GGA-PBEsol run on tantalum sulfide (Ta₂S₅) in No. 59 finished: formation enthalpy = -0.67 eV/atom
GGA-PBEsol run on scandium indium nitride (ScInN₂) in No. 141 finished: calculated band-gap energy = 1.53 eV
GGA-PBEsol run on GaAlP2 in R3m finished: minimum optical phonon frequency ω_min at the Γ point (imaginary modes negative) = 89.91 cm^-1
PET-OMAD-S+D3(BJ) (machine-learned potential) run on hafnium zirconium oxide (Hf₃ZrO₈) in No. 38, +1.6% (100) biaxial strain finished: strain energy per atom = 5.177 meV atom⁻¹, average in-plane stress (tensile positive) = 4.624 GPa
r²SCAN run on intermetallic AlZn in No. 187 finished: near-Fermi-level density of states (DOS, window half-width ≈ 0.2 eV) = 0.336 states/eV per atom, Fermi-surface average of v_F = 15.32 10⁵ m/s
GGA-PBE run on CdZnCl4, sheet, +1.2% biaxial strain in its plane finished: average nearest-neighbor distance = 2.538 angstrom, thickness t measured between outermost atomic centres = 2.805 angstrom, minimum first-shell distance around Cl = 2.492 angstrom, maximum distance from Cl to its first-shell neighbors = 2.673 angstrom
LDA run on α-elemental iron finished: magnetization M = 1.95 μ_B/atom; vs observed: saturation moment per atom = 2.2 μB (bcc, 0 K)
LAK run on barium aluminum lead oxide (BaAl₂PbO₆) in No. 123, external pressure of 1.5 GPa finished: near-Fermi-level density of states (DOS, window half-width ≈ 0.2 eV) = 0.478 states/eV per atom
RPBE run on cubic double perovskite barium yttrium niobate, (110)-plane biaxial strain: +1.5%, cell clamped out of plane finished: calculated minimum direct band gap = 2.973 eV; vs observed: unstrained Ba2YNbO6 (Fm-3m): band gap = 3.8 eV (powder, diffuse reflectance)
MACE-MPA-0+D3(BJ) (machine-learned potential) run on sodium zinc tin oxide (Na₂ZnSnO₄) in No. 1 finished: V/N = 11.6 Å³ per atom
rSCAN run on MoReS₂Se₂ in No. 187 (remark: doubtful: it includes the strain energy of another functional's geometry) finished: formation enthalpy = -0.53 eV/atom
PBE+rVV10L run on HfZrTi2Si4 in Pmmm (remark: doubtful: it includes the strain energy of another functional's geometry) finished: formation enthalpy = -0.51 eV/atom